Computed values

orthorhombic SnHf2GeO8 (Cmmm), +1% biaxial strain in the (001) plane | DFT-PBE | calculated smallest direct gap: 1.783 eV
monoclinic SnSi3O8 (C2/m), on the lattice of GeSi3O8 | HSE06@PBE | calculated band gap: 6.12 eV
tetragonal NbHf3S8 (I-42m) | SevenNet-l3i5 (machine-learned potential) | elastic constant C11: 89.33 GPa | elastic constant C12: 161.0 GPa | elastic constant C13: 58.94 GPa | elastic constant C33: 150.7 GPa | elastic constant C44: -31.23 GPa
In3Ga2AlSb6 (P3m1) | DFT-PBEsol | density: 5.445 g/cm³ | mean distance to the nearest neighbour: 2.715 Å | lattice constant a: 4.451 Å | lattice constant c: 22.07 Å | mean distance from the Sb site to its 4 nearest neighbours: 2.738 Å
hexagonal CoRh (P-6m2) | r2SCAN+rVV10 | net moment: 1.32 μB per atom
beta-quartz silica, +0.75% shear strain between [1-100] and [11-20] | non-SCC DFTB (tight binding) | energy relative to the unstrained cell: 0.127 meV/atom | shear stress: 0.420 GPa
wurtzite aluminum arsenide | DFT (r2SCAN) | density: 3.696 g/cm³ | mean distance to the nearest neighbour: 2.456 Å | lattice constant a: 4.006 Å | lattice constant c: 6.589 Å | mean distance from the Al site to its 4 nearest neighbours: 2.459 Å [measured: AlAs (F-43m): density 3.73 g/cm³ (300 K)]
orthorhombic Ga4NSb3 (Amm2) | DFT-PBE | calculated band gap: 0.00 eV
orthorhombic Mo3Ta (Pmma) | SevenNet-l3i5 (machine-learned potential) | volume: 16.4 Å³ per atom
Zr3HfO8 (R-3m), at 5 GPa | DFT-PBEsol | volume: 10.6 Å³ per atom
monoclinic CrMoB8 (C2/m) | PW91 (remark: doubtful: it includes the strain energy of another functional's geometry) | energy of formation: -0.21 eV per atom
tetragonal CrWO4 (P-42_1m) | DFT-PBE | net moment: 0.00 μB per atom
PtPd2NiGe4 (Pm), -3% biaxial strain in the (001) plane | PET-OMAD-S (machine-learned potential) | volume: 14.9 Å³ per atom
tetragonal strontium titanate, +1% uniaxial strain along [001] | DFT-PBEsol | lattice constant a: 5.471 Å | lattice constant c: 7.887 Å | density: 5.162 g/cm³ | mean distance to the nearest neighbour: 2.086 Å | shortest distance from O to its first shell of neighbours: 1.946 Å | longest distance from O to its first shell of neighbours: 1.972 Å [measured: unstrained SrTiO3 (I4/mcm): a = 5.511, c = 7.796 Å (diffraction); unstrained SrTiO3 (tausonite, cubic perovskite, Pm-3m): density 5.12 g/cm³]
monoclinic LuLaSi2O7 (C2) | DFT-PBEsol | calculated band gap: 4.65 eV
cubic rubidium magnesium fluoride | WC | bulk modulus: 71 GPa
c-zirconia, at 9 GPa | GW (G0W0@LDA) | calculated smallest direct gap: 5.513 eV [measured: ZrO2 (monoclinic, P21/c) at ambient pressure: smallest direct gap 5.3 eV (electron energy loss spectroscopy)]
cubic Fe4ZrSr (F-43m) | revPBE | net moment: 1.18 μB per atom
tetragonal Bi2CoFeCa (I-4m2) | PET-OMat-S (machine-learned potential) | bulk modulus: 56 GPa
wolframite-type scandium niobate (P2/c), -1% biaxial strain in the (001) plane | rSCAN | volume: 11.7 Å³ per atom
NaCl-type aluminum antimonide | DFT (r2SCAN) | density of states within about 0.2 eV of the Fermi level: 0.524 states/eV per atom | mean Fermi velocity: 8.737 10⁵ m/s
trigonal GaIn2N3 (P3m1) | r2SCAN+D4 | volume: 14.1 Å³ per atom
2H-NbLiS2 | DFT-PBEsol | lattice constant a: 3.330 Å | lattice constant c: 12.85 Å | density: 4.412 g/cm³ | mean distance to the nearest neighbour: 2.491 Å [measured: a = 3.331, c = 12.9 Å]
wurtzite SiGe (P63mc) | DFT (LDA) | longitudinal speed of sound in a polycrystal: 6.434 km/s | transverse speed of sound in a polycrystal: 3.898 km/s | elastic Debye temperature: 468.1 K
GeSSe, sheet | DFT-PBEsol | lowest optical phonon at the zone centre (negative if imaginary): 134.0 cm⁻¹
trigonal GaPNSb (P3m1) | DFT-PBEsol | density: 5.684 g/cm³ | mean distance to the nearest neighbour: 2.015 Å | lattice constant a: 3.122 Å | lattice constant c: 8.186 Å | mean distance from the P site to its first shell of neighbours: 1.712 Å
rhombohedral Zn4MgS5 (R3m), -2.4% uniaxial strain along [11-20] | DFT (r2SCAN) | lattice constant a: 3.848 Å | lattice constant c: 47.44 Å | density: 3.718 g/cm³ | mean distance to the nearest neighbour: 2.337 Å | shortest distance from Zn to its first shell of neighbours: 2.328 Å | longest distance from Zn to its first shell of neighbours: 2.348 Å
tetragonal InAgLa2Sb4 (P-4m2), at 3 GPa | DFT (r2SCAN) | density of states within about 0.2 eV of the Fermi level: 0.410 states/eV per atom
orthorhombic GaCrF5 (Immm), +4.5% biaxial strain in the (010) plane, other dimensions held | DFT-PBEsol (remark: doubtful) | energy relative to the unstrained cell: 41.71 meV/atom
PbSiSb2 (R3m) | vdW-DF-C09 | energy of formation: 0.30 eV per atom
cubic BiAg2Li (Fm-3m), on the lattice of LiAg2Sb | DFT-PBEsol | mean Fermi velocity: 8.239 10⁵ m/s
tetragonal Cu2Co (I4/mmm) | DFT-PBEsol | lowest optical phonon at the zone centre (negative if imaginary): 155.5 cm⁻¹